Task: estimate the vdW-DF2 result for chalcopyrite manganese germanium diarsenide.
Answer: heat of formation 0.0 eV atom⁻¹

Task: estimate the LAK result for HfAu$_3$ (Pmmn).
Answer: heat of formation -0.4 eV atom⁻¹

As measured, GdAs (Fm-3m) has a formation enthalpy of -74.4 kcal/mol (NaCl structure).
Q: What does vdW-DF2 give for NaCl-type gadolinium arsenide?
A: The heat of formation is -1.5 eV atom⁻¹.

In experiments on K2SiO3 (phase not stated), the formation enthalpy is -1548.1 kJ/mol (single crystal, 298.15 K, HF solution calorimetry).
Q: What does PET-OMATPES (a learned potential that was trained on r²SCAN), at its own relaxed structure and not DFT's give for potassium metasilicate (P2$_1$/c)?
A: The heat of formation is -2.5 eV atom⁻¹.

As measured, BiTeI (P3m1) has a formation enthalpy of -82.58 kJ/mol (298 K, EMF data of Aliev and Babanly 2008).
Q: What does r²SCAN, corrected for spin-orbit coupling give for bismuth telluroiodide (P3m1)?
A: The heat of formation is -0.3 eV atom⁻¹.

Experimentally, CdCO3 (R-3c) has a formation enthalpy of -747 kJ/mol (G0_1, 298 K).
Task: estimate the PBE+D3 result for otavite (cadmium carbonate) (R-3c).
Answer: heat of formation -1.4 eV atom⁻¹

Q: What does revTPSS give for chalcopyrite copper aluminum diselenide (I-42d)?
A: The heat of formation is -0.6 eV atom⁻¹.

Measurements on PbBr2 (Pnma) find a formation enthalpy of -278.7 kJ/mol (orthorhombic, 298 K).
Task: estimate the BEEF-vdW, with its ensemble's spread result for orthorhombic lead bromide.
Answer: heat of formation -1.0 eV atom⁻¹

Experiment gives CaMgSiO4 (Pnma) a formation enthalpy of -2253.1 kJ/mol (monticellite, 298 K).
Q: What does revPBE+D3 give for monticellite (calcium magnesium orthosilicate)?
A: The heat of formation is -3.0 eV atom⁻¹.

Task: estimate the optB88-vdW result for 9R-BaRuO3 (R-3m).
Answer: heat of formation -2.1 eV atom⁻¹

Q: What does optB86b-vdW give for W5B21 (P63/m)?
A: The heat of formation is -0.2 eV atom⁻¹.

In the lab, GaS (P63/mmc) shows a formation enthalpy of -210 kJ/mol (298 K, thermochemical tables).
Task: estimate the HSE06 result for β-GaS (P63/mmc).
Answer: heat of formation -0.7 eV atom⁻¹

Experimentally, Ni3Sn4 (C2/m) has a formation enthalpy of -168 kJ/mol (298 K).
Task: estimate the PBEsol result for Ni$_3$Sn$_4$ (C2/m).
Answer: heat of formation -0.3 eV atom⁻¹

Q: What does r²SCAN0 give for olivine-type Mg$_2$GeSe$_4$?
A: The heat of formation is -1.1 eV atom⁻¹.

In the lab, CuInSe2 (I-42d) shows a formation enthalpy of -200 kJ/mol.
Task: estimate the vdW-DF-cx result for α-copper indium diselenide.
Answer: heat of formation -0.4 eV atom⁻¹

In experiments on BeBr2 (Ibam), the formation enthalpy is -355.7 kJ/mol, or -1.229 eV/atom (powder, 298.15 K, evaluated thermochemical table).
Task: estimate the r²SCAN result for alpha-beryllium bromide.
Answer: heat of formation -1.2 eV atom⁻¹

In experiments on SrAl2O4 (P21), the formation enthalpy is -2340.5 kJ/mol (298 K).
Q: What does LAK give for monoclinic strontium aluminate?
A: The heat of formation is -3.3 eV atom⁻¹.

Task: estimate the r²SCAN+rVV10, corrected for spin-orbit coupling result for TlAgSe$_2$ (P-31m).
Answer: heat of formation 0.1 eV atom⁻¹

Q: What does MACE-MPA-0 (a learned potential that was trained on PBE), at its own relaxed structure and not DFT's give for Heusler Ru$_2$VSi?
A: The heat of formation is -0.6 eV atom⁻¹.

When Li3N (P6/mmm) is measured, the formation enthalpy is -165 kJ/mol (298 K).
Q: What does HSE06+D3 give for α-lithium nitride?
A: The heat of formation is -0.5 eV atom⁻¹.

Experiment gives Ag2CrO4 (Pnma) a formation enthalpy of -731.5 kJ/mol (298 K, Barin's thermochemical tables).
Task: estimate the r²SCAN result for orthorhombic silver chromate.
Answer: heat of formation -1.2 eV atom⁻¹

As measured, CoS2 (Pa-3) has a formation enthalpy of -152.1 kJ/mol (cubic, 298 K).
Task: estimate the vdW-DF3-opt2 result for pyrite cobalt disulfide.
Answer: heat of formation -0.5 eV atom⁻¹

In experiments on Zn2SiO4 (R-3), the formation enthalpy is -1636.7 kJ/mol (298 K).
Task: estimate the revPBE+D3 result for zinc silicate-I.
Answer: heat of formation -1.9 eV atom⁻¹

When SrCrO4 (P21/c) is measured, the formation enthalpy is -1435 kJ/mol (monoclinic).
Q: What does r²SCANh give for SrCrO4 (P21/c)?
A: The heat of formation is -2.4 eV atom⁻¹.